DFT results

| Crystal | Space group | Case | Functional | Remark | Bulk modulus [GPa] | experimental value |
|---|---|---|---|---|---|---|
| Al4AsSb3 | R3m | - | DFT (LDA) | - | 60 | - |
| bcc Ta | - | - | vdW-DF-cx | - | 210 | bulk modulus = 196 GPa (bcc, single crystal, 300 K, adiabatic) |
| WSiO4 | F-43m | - | PET-OMat-S (machine-learned potential) | doubtful: the cell is unstable against strain in DFT | 104 | - |
| B2 AlNi | Pm-3m | - | DFT-PBE | - | 160 | bulk modulus = 158 GPa |
| Al2NiCo | R3m | - | EAM (force field) | doubtful: it relaxed to a cell whose proportions differ from the given one's by over 8% | 78 | - |
| PbGe3 | P-4m2 | on the lattice of SnGe3 | DFT-PBEsol | - | 65 | - |
| NbSiC2 | P63mc | - | PET-OMat-S (machine-learned potential) | - | 184 | - |
| SnSiO4 | Pc | - | DFT (LDA) | - | 35 | - |